Computed values

Nb₂Ti₂As₃ (I2₁3) was studied in r2SCAN meta-GGA, where its volume per atom equals 16.8 Å³/atom.
Within r2SCAN meta-GGA, TiNa₂O₃ (C2/c) is found to have a volume per atom of 10.9 Å³/atom.
sodalite-type zinc monoxide was studied in r2SCANh, where its volume per atom equals 14.4 Å³/atom. Experimentally, ZnO (P63mc) has a volume of 11.90 Å³/atom (298 K, diffraction).
Within r2SCAN meta-GGA, ZnMnCaSb₂ (P3̄m1) is found to have a volume per atom of 25.9 Å³/atom.
Sb₄H₃Cl₉ (Pm) was studied in r2SCAN+D4, where its volume per atom equals 26.3 Å³/atom.
Within r2SCAN meta-GGA, PbMgC₂O₆ (R3̄c) is found to have a volume per atom of 11.7 Å³/atom.
Li₂CsBr₃ (Immm) was studied in r2SCAN+rVV10, where its volume per atom equals 28.3 Å³/atom.
Within r2SCAN meta-GGA, CeAg2Al5 (Immm) is found to have a volume per atom of 19.3 Å³/atom.